Calculated properties

With PBEsol, we obtain for ScBiO3(001) in P2_1/c (d_slab = 11.3 Å) a VBM depth below vacuum of 5.48 eV. Calculations on a neutral F interstitial (F_i) in Rb2CdSnTe4 in I-42m (32-atom supercell, elemental reference states) with SG4 (remark: doubtful: it includes the strain energy of another functional's geometry) yield a formation enthalpy of -2.08 eV. Calculations on MgTe in P42/mnm with PBEsol yield a volume of 34.9 Å^3/atom. In experiments on MgTe (P63mc), the volume is 32.42 Å³/atom (diffraction). Calculations on Se substituting for Te (Se_Te) in stannite Cu2HgSnTe4 (site fraction 1/16) with HSE06 yield a calculated widest gap in the density of states around EF of 0.415 eV and a calculated HOMO-LUMO energy gap ΔEHL of 0.415 eV. Calculations on Mg2Zn4In3GaO12 in Pm with LDA yield an energy of mixing ΔE_mix (reference states: MgZn2In2O6 and MgZn2Ga2O6, both in space group R3m) of 47.02 meV per atom. Calculations on Cs2RbI3(100) in Immm (d_slab = 5.3 Å) with PBEsol yield a surface energy of 0.14 J m-2. Calculations on Zr2V3Ir in R-3m with LDA yield a heat of formation of -0.43 eV atom⁻¹. With r²SCAN+rVV10, we obtain for Be substituting for Al (Be_Al) in cubic double perovskite strontium aluminum niobate (site fraction 1/4) a substitutional energy of 5.03 eV. Calculations on L12 UIr3(111) (d_slab = 9.2 Å) with HSE06 yield a calculated bandgap of 0.00 eV. When bulk UIr3 (AuCu3 type, Pm-3m) is measured, the band gap is 0 eV (a metal, no gap). Calculations on Pt4TiSi3 in Cmm2 with r²SCAN yield a calculated bandgap of 0.00 eV. Calculations on Nb substituting for vanadium (Nb_V) in CaV2O5 in Pmmn (x_Nb = 12.5%) with HSE06 (remark: not the ground state; doubtful) yield a calculated widest gap in the density of states around EF of 2.613 eV. Calculations on HfO2 (hafnia) in Pbcn with HSE06 yield an a-axis length of 4.905 Å, a length of lattice vector b of 5.742 Å, a unit cell dimension c of 5.231 Å, a density of 9.488 g/cm³, an average nearest-neighbour interatomic distance of 2.041 Å and a smallest interatomic separation of 2.041 Å. Experimentally, HfO2 (phase not stated) has a density of 10.108 g/cm³ (X-ray diffraction).